Computed values

As measured, PtNiSi (P-62m) has a resistivity of 273 μΩ cm (polycrystal, 300 K, four-probe). PtNiSi (P4₂/mmc) was studied in DFT-PBEsol, where its minimum optical phonon frequency ω_min at the Γ point (imaginary modes negative) equals 110.9 1/cm, its phonon contribution to the basal-plane electrical resistivity at 300 K equals 8.906 μΩ-cm, its c-axis electron-phonon resistivity at 300 K equals 6.096 μΩ-cm, its electron-phonon mass enhancement parameter λ equals 0.280 and its electron mean free path (EMFP) at 300 K equals 18.28 nm.
Within rVV10, PtTeF₂ (P2₁/m) is found to have a minimum optical phonon frequency ω_min at the Γ point (imaginary modes negative) of 37.23 1/cm.
As measured, unstrained BeO (P63mc) has an electronic permittivity of 3 (optical dielectric constant). As measured, unstrained BeO (hexagonal, P63mc) has a refractive index of 1.719 (293 K). Within DFT (LDA), beta-BeO (uniaxial strain ε = +1.5% along [100]) is found to have a minimum optical phonon frequency ω_min at the Γ point (imaginary modes negative) of 183.2 1/cm, a mean electronic dielectric constant ε_∞ of 3.018 and a directionally averaged long-wavelength refractive index of 1.737.
ordered Ga₀.₆Al₀.₄As₀.₂Sb₀.₈ (Imm2) (uniaxial strain ε = +1.5% along [010]) was studied in DFT (r2SCAN), where its minimum optical phonon frequency ω_min at the Γ point (imaginary modes negative) equals 49.13 1/cm.
Sc4InGeC2 (P-6m2) was studied in DFT-PBEsol, where its minimum optical phonon frequency ω_min at the Γ point (imaginary modes negative) equals 61.88 1/cm.
Within MACE-MPA-0 (machine-learned potential), BaRu₂S₄O₂ (C2) (keeping the CaRu₂S₄O₂ lattice) is found to have a minimum optical phonon frequency ω_min at the Γ point (imaginary modes negative) of -41.86 1/cm.
ZnPd₂Cu (Fm3̄m) (-1.6% (110) biaxial strain) was studied in HSE03, where its minimum optical phonon frequency ω_min at the Γ point (imaginary modes negative) equals 151.7 1/cm.
BeAg₂GeS₄ (I4̄) was studied in PET-MAD-S 1.6 (machine-learned potential), where its minimum optical phonon frequency ω_min at the Γ point (imaginary modes negative) equals 39.36 1/cm.